Simulation summary

DFT (LDA) gives SrHfO3 in P4/mbm (remark: doubtful: it includes the strain energy of another functional's geometry) an energy relative to the I4/mcm phase of 8.18 meV/atom.

HSE06@PBE gives Rb6OBr4 in R-3c a calculated Eg (direct) of 3.063 eV.

EAM (force field) gives W6Ag in Fmmm (-0.8% (100) biaxial strain) a V/N of 16.1 Å³ per atom.

DFT-PBEsol predicts that TiMo in Cmmm has a DOS(EF) of 1.200 states/eV per atom and a mean Fermi velocity ⟨vF⟩ of 4.430 10⁵ m/s.

vdW-DF-cx gives wurtzite GaP in P6_3mc (remark: without LO-TO splitting) a top zone-centre optical mode of 363 cm^-1. Experimentally, GaP (zinc blende, F-43m) has a highest zone-centre phonon of 367.3 cm⁻¹ (300 K, Raman scattering).

revPBE gives ScB2N3 in Amm2 a direction-averaged hole mass mh (harmonic mean) of 0.896 m0.

DFT-PBE gives Co3O4 in Fd-3m (-4.5% biaxial strain in (001), no Poisson relaxation) a net magnetization of 0.00 μB/atom.

DFT-PBE gives Ag2Al3 in P-3m1 (uniaxially strained by -3% along [0001]) an electronic density of states near the Fermi level (within about 0.2 eV) of 0.354 states/eV per atom, a ΔE vs. the undeformed cell of 6.780 meV/atom and a uniaxial tensile stress (negative in compression) of -4.277 GPa.

HSE06+D3(BJ) predicts that Si2SSe3 in C2 (on the lattice of Ge2SSe3) has a calculated Eg (direct) of 3.426 eV.

DFT-PBE predicts that ordered MgGe0.5Si0.5N2 in I-4 has a V/N of 11.5 Å³ per atom.

DFT (LDA) gives perite (PbBiO2Cl) a cell length a of 5.547 Å, a b-axis length of 12.04 Å, a c lattice constant of 5.509 Å, a volumetric mass density of 8.732 g/cm³ and an average nearest-neighbor distance ⟨dNN⟩ of 2.448 Å. Measurements on it find a = 5.627, b = 12.425, c = 5.575 Å (diffraction, on the paper's own axes) and a density of 8.16 g/cm³ (perite).

TASK gives NaMnBi in P4/nmm a net magnetization of 0.00 μB/atom.

WC predicts that TaWC2 in R-3m has an electronic density of states near the Fermi level (within about 0.2 eV) of 0.380 states/eV per atom and a mean Fermi velocity ⟨vF⟩ of 7.425 10⁵ m/s.

SevenNet-l3i5 (machine-learned potential) gives CoMo3 in Immm (remark: not the ground state) an incompressibility of 241 GPa.

DFT-r2SCAN gives ordered Ta0.4Nb0.6C in C2/m a volumetric mass density of 10.37 g/cm³, an average nearest-neighbor distance ⟨dNN⟩ of 2.213 Å, a cell length a of 10.50 Å, a b-axis length of 3.163 Å, a c lattice constant of 7.758 Å and a cell angle beta (conventional cell) of 119.5 deg.

DFT-PBEsol predicts that TiSnSe4 in Imma (-1.5% (001) biaxial strain) has a V/N of 23.7 Å³ per atom.